Nb4CN3 (P3m1), (0001) biaxial strain, ε∥ = -2.25%, ε⊥ = 0 by PBE -> calculated band gap 0.00 eV
ScNbO4 (P-4m2), on the lattice of YNbO4 by PBEsol -> calculated band gap 1.88 eV [experiment: unstrained ScNbO4 (monoclinic wolframite-type, P2/c): band gap = 4.8 eV (powder, UV-vis diffuse reflectance)]
Mg2ZnCl6 (C2/m), -2% biaxial strain in the (001) plane by HSE06@PBE -> calculated band gap 6.27 eV
NaAsNF (R3m) by GW (G0W0@PBE) -> calculated band gap 2.54 eV
InAuO (Cmme) by PBE+U -> calculated band gap 0.00 eV
Cs2Al2Br3Cl3 (Fmm2) by PBEsol+D3(BJ) -> calculated band gap 1.26 eV
CsSnIBr2 perovskite (P4/mmm), +2% strain applied along the [110] axis by GW (G0W0@PBE) -> calculated band gap 1.03 eV [experiment: unstrained CsSnIBr2 (alloy, Pm-3m): band gap = 1.62 eV (diffuse reflectance)]
Ru2Br3I3 (Amm2) by PBE -> calculated band gap 0.00 eV